DFT results

Calculations on Pb2MoO5 (C2/m) with r2SCAN yield a ΔHf of -1.84 eV atom⁻¹. In the lab, it shows a formation enthalpy of -1274 kJ/mol (298.15 K, solution calorimetry).
Calculations on tetragonal ordered Cd0.5Zn0.5S (No. 115) (-4.5% strain applied along the [100] axis) with PBE yield a calculated lowest direct bandgap of 1.212 eV.
Calculations on orthorhombic Fe3Co2Ni (No. 65) (-1% strain applied along the [010] axis) with MACE-MPA-0 (machine-learned potential) (remark: doubtful: it relaxed to a cell whose proportions differ from the given one's by over 8%) yield a volume of 11.6 A^3/atom.
With PET-OMat-S+D3(BJ) (machine-learned potential), we obtain for orthorhombic Si2GeO6 (No. 21) (+0.8% strain applied along the [100] axis) a volume of 14.7 A^3/atom.
With PBEsol, we obtain for orthorhombic LiHS (No. 26) (-1% strain applied along the [010] axis) a wavenumber of the lowest-lying optical phonon at the Brillouin zone centre (negative if imaginary) of 40.70 cm⁻¹, a ⟨ε∞⟩ of 3.302 and a directionally averaged long-wavelength refractive index of 1.817.
With SCAN, we obtain for trigonal Ge2Ga2Te5 (No. 164) an electronic DOS in a window of about ±0.2 eV centered on the Fermi energy of 0.354 states/eV per atom.
With AM05, we obtain for VHI (P63/mmc) (at 2 GPa) an electronic DOS in a window of about ±0.2 eV centered on the Fermi energy of 1.168 states/eV per atom, a spin polarisation near the Fermi level of 100 % and a max. atomic spin moment ms of 2.727 μ_B.
Calculations on TiWAs2 (Imm2) (-1% biaxial strain in the (010) plane) with optB88-vdW yield a volume of 16.7 A^3/atom.